Calculations on the CdHgSTe(112̄0) surface (P3m1) (8.7 Å film) with PBEsol yield an electron affinity (EA) of 4.4 eV. Calculations on the (111) surface of NaPb3 (Pm-3m) (16.8 Å film) with revPBE+D3(BJ) yield an electron work function of 3.5 eV. With PBEsol, we obtain for a tungsten-on-titanium substitution in Al₆MoTi (P4/mmm) (under -1.2% of biaxial strain in the (001) plane, 1 in 4) a substitution energy E_sub of 1.1 eV. Calculations on a fluorine-on-oxygen substitution (1-fold site) in grattarolaite (Fe₃PO₇) (1 in 21) with PBEsol (remark: not the ground state) yield a calculated largest eigenvalue gap in the neighborhood of the Fermi level of 0.282 eV. Calculations on VN (vanadium mononitride) (Fm3̄m) with PBEsol+U yield a density of states within about 0.4 eV of the Fermi energy of 0.789 states/eV per atom. With PBEsol, we obtain for the Al₂CTe(112̄0) surface (R3m) (5.4 Å film) an electron affinity (EA) of 4.3 eV. Calculations on the ZnPbS₂(112̄0) surface (R3m) (7.8 Å film) with HSE06@PBE yield an electron affinity (EA) of 3.2 eV. Calculations on a 2D slab of HfSTe with PBE (remark: doubtful) yield a density of states within about 0.4 eV of the Fermi energy of 0.194 states/eV per atom. Calculations on AlScGa₄N₆ (Cm) with B3LYP yield a calculated band gap of 3.9 eV. Calculations on the tetragonal rutile vanadium dioxide(001) surface (5.4 Å film) with PBEsol (remark: doubtful: it includes the strain energy of another functional's geometry) yield a surface energy of 1.3 J/m^2. With PBE, we obtain for a neutral interstitial copper atom in cubic barium chloride (24-atom cell) a total spin magnetic moment of the cell of 1 μB and a maximum site-projected spin moment of 0.216 μB. Calculations on GeSiO4 (P21) with r2SCAN yield an atomic volume of 14 Å³/atom. Calculations on a neutral aluminum antisite on the indium site in InBAlAs₃ (Imm2) (30-atom cell) with PBEsol yield an average outward displacement of the defect's nearest neighbors of -0.131 Å and a max. displacement of host atoms of 0.158 Å. With PET-OMat-S+D3(BJ) (machine-learned potential), we obtain for rhombohedral SbI3 (R-3) a formation energy of -0.7 eV per atom. In the lab, SbI3 (R-3) shows a formation enthalpy of -100.4 kJ/mol (298 K). With RPBE, we obtain for the TiCo(110) surface (Pm3̄m) (12.5 Å film) (remark: doubtful) a net magnetization of 0.2 μB per atom. Calculations on Al₂Ga₄PN₅ (C2) with PET-OMAD-S+D3(BJ) (machine-learned potential) yield a formation energy of -0.7 eV per atom. Calculations on the GeSi₂(112̄0) surface (P3m1) (5.8 Å film, hydrogen-capped) with HSE06 yield a calculated band gap of 2.2 eV. With LDA, we obtain for InAl₃N₄ (Pmmm) a formation energy of -1.0 eV per atom. Calculations on the rutile chromium dioxide(100) surface (P4₂/mnm) (6.6 Å film) with PBEsol yield a surface energy of 1.2 J/m^2. With rev-vdW-DF2, we obtain for 2H-tungsten telluride (P6₃/mmc) a lattice parameter a of 3.549 Å, a unit-cell parameter c of 14.12 Å, a ρ of 9.464 g/cm^3, an average distance from each atom to its closest neighbor of 2.743 Å and a mean interlayer distance of 7.060 Å. When WTe2 (Pmn21) is measured, the density is 9.43 g/cm³. Calculations on a 2D slab of BiSnSbTe₄ (R3m) (2 layers) with r2SCAN yield a calculated minimum direct band gap of 0.614 eV. Calculations on the InScN₂(112̄0) surface (R3̄m) (8.2 Å film) with r2SCAN yield an electron work function of 4.2 eV. With PBEsol, we obtain for the (110) surface of MnCoNi2 (F-43m) (4.0 Å film) a surface energy of 2.2 J/m^2. Calculations on a 2D slab of Bi₆Sb₂SeS₁₁ with PBEsol+D3(BJ) (remark: doubtful: the k-points may have missed a band edge, or a crossing of bands) yield an E_vac − E_VBM of 6.4 eV. With HSE06, we obtain for a 2D slab of Mo₂WS₃Se₃ (remark: doubtful) an electron affinity (EA) of 3.8 eV. With BLYP, we obtain for a neutral tin interstitial in α-PbO2-type stannic oxide (Pbcn) (48-atom cell, O-rich) (remark: doubtful: it includes the strain energy of another functional's geometry) a defect formation enthalpy ΔHf of 13.1 eV. With r2SCAN, we obtain for the (101̄0) surface of NbC (niobium monocarbide) (P6₃/mmc) (21.6 Å film) an electron work function of 3.5 eV. In the lab, NbC (Fm-3m) shows a work function of 4.02 eV (298 K). With PBE+D3(BJ), we obtain for a 2D slab of MoSnS₂Se₂ (Pm) (2 layers) an average distance from each atom to its closest neighbor of 2.482 Å, a thickness t measured between outermost atomic centres of 9.044 Å and a mean interlayer distance of 5.821 Å. Calculations on a 2D slab of CdCl₂ (cadmium(II) chloride) (R3̄m) (3 layers) with HSE06@PBE yield an E_vac − E_VBM of 8.9 eV. With PBEsol, we obtain for a (101̄0) surface slab of ZrN (zirconium mononitride) (about 8 Å thick, with Hf for the outermost Zr) an electron work function of 3.7 eV. With PBE0@PBE, we obtain for Ge₂SSe (P2₁/m) a calculated band gap of 2.1 eV. Experiment gives Ge2SSe (alloy, Pnma) a band gap of 1.28 eV (optical absorption). Calculations on the (110) surface of W (tungsten) (8.9 Å film) with LDA+SOC yield a density of states within about 0.2 eV of the Fermi energy of 0.738 states/eV per atom.